compound	symmetry	case	method	remark	result	observed
SnGeSi2O8	Pmmm	+2.4% uniaxial strain along [010]	LDA	-	computed Eg 1.90 eV	-
hexagonal close-packed ruthenium	-	+2.25% biaxial strain in the (10-10) plane	rSCAN	-	V/N 13.9 Å3/atom	unstrained Ru (P63/mmc): volume 13.57 Å³/atom (diffraction)
NbWSi (niobium tungsten silicide)	#189	on the lattice of NbMnSi	LDA	-	density of electronic states g(E) within roughly 0.2 eV on either side of the Fermi level 0.371 states/eV per atom	-
BaSr2O3	P-3m1	P3m1 order with 17% unlike pairs	GGA-PBE	doubtful: it includes the strain energy of another functional's geometry	energy measured from that of the P-3m1 ordering with an unlike-pair fraction of 33% -0.364 meV/atom	-
CaLaSn2O6	R32	-	LDA	-	formation energy per atom -2.46 eV per atom	-
tin dioxide	#152	-	revPBE	-	computed Eg 1.99 eV	SnO2 (P42/mnm): band gap 3.5 eV (approximate)
ZnSn3O4 (zinc tin oxide)	#99	at 6 GPa	rVV10	-	V/N 15.7 Å3/atom	-
nickel monosilicide	#59	-	LDA	doubtful: it includes the strain energy of another functional's geometry	ΔE (vs. P213 phase) -42.97 meV/atom	-